CsTlCu₂Br₂Cl₂ in C2 by BEEF-vdW -> enthalpy of formation -1.08 eV/atom
pyrite-type Ir₃Te₈ in R3̄ by DFT-LDA -> N(E) within ~0.4 eV of E_F 0.343 states/eV per atom
ScInCO in R-3m by DFT (PBEsol) (remark: without LO-TO splitting) -> highest-frequency Γ mode without LO–TO splitting 572 cm⁻¹
ScZrZn2 in Fm-3m by DFT (r2SCAN) -> electron-phonon coupling constant λ 0.394, electronic MFP λ_e (T = 300 K) 3.267 nm
Hf₃SeS₂ in Cmcm by WC -> calculated electronic band gap 0.00 eV
defect stannite ZnGa₂Se₄, lattice fixed to that of ZnAl₂Se₄ by hybrid DFT (HSE06) -> calculated electronic band gap 2.13 eV; vs measured: unstrained ZnGa2Se4 (defective stannite, I-42m): band gap 2.32 eV (single crystal, 298 K, optical absorption)
InSnCu₄ in F4̄3m by hybrid DFT (HSE06) -> N(E) within ~0.2 eV of E_F 0.201 states/eV per atom
BaFeRhP₂ in I4̄m2 by optPBE-vdW -> average volume per atom 19.3 Å3/atom
H₂SeCl in P1, at 4 gigapascals by rVV10 -> average volume per atom 15.4 Å3/atom
Hf₂CrN₃ in Immm, +1.5% equibiaxial strain in (001) by hybrid DFT (HSE06) -> average volume per atom 11.2 Å3/atom
TiTaAl₂ in Pmmm by DFT-LDA -> N(E) within ~0.2 eV of E_F 0.627 states/eV per atom, average Fermi velocity 4.251 10⁵ m/s
AgNO₃ in R3̄c, +3% [0001]/[112̄0] shear strain by r2SCAN+D4 -> average ε_∞ 3.477, long-wavelength refractive index n_∞ averaged over polarisation directions 1.865; vs measured: unstrained AgNO3 (Pbca): refractive index 1.74 (at 589 nm, single value)
6H-ZnS in P6₃mc, at 4.5 gigapascals by DFT (r2SCAN) -> average volume per atom 18.6 Å3/atom; vs measured: ZnS (4-layer polytype, P63mc) at ambient pressure: volume 19.81 Å³/atom (diffraction)
Sc₂ZrN in Immm by rev-vdW-DF2 -> enthalpy of formation -1.01 eV/atom
Nb3Si5As in C2 by r2SCAN+SOC -> enthalpy of formation -0.49 eV/atom
TaNbRh₂In in Cmcm by DFT (r2SCAN) -> enthalpy of formation -0.44 eV/atom
LaRu2GeP in I4mm by HISS+SOC -> N(E) within ~0.2 eV of E_F 0.312 states/eV per atom
Ag₂Cu₂TiTe₄ in I4̄2m by hybrid DFT (HSE06) -> enthalpy of formation -0.43 eV/atom
ScGaAl₂N₄ in Pmm2, +2% biaxial strain parallel to (001), zero out-of-plane strain by DFT (PBEsol) (remark: without LO-TO splitting) -> highest-frequency Γ mode without LO–TO splitting 671 cm⁻¹
Cs₂TlVSe₄ in I4̄2m, at 2 gigapascals by DFT (r2SCAN) -> average volume per atom 32.7 Å3/atom
KTiF₅ in Immm by DFT-LDA -> frequency of the lowest Γ-point optical mode (negative values denote imaginary frequencies) -36.51 cm⁻¹
Ti₄AuGaC₂ in P6̄m2 by AM05 (remark: doubtful: the average over energy may be far from the value at the Fermi level itself, and can even change the other way) -> N(E) within ~0.2 eV of E_F 0.629 states/eV per atom
SrCa2MgO4 in Cmmm by WC -> calculated electronic band gap 3.43 eV
B₄N₂PAs in P3m1 by DFT-LDA -> enthalpy of formation -0.21 eV/atom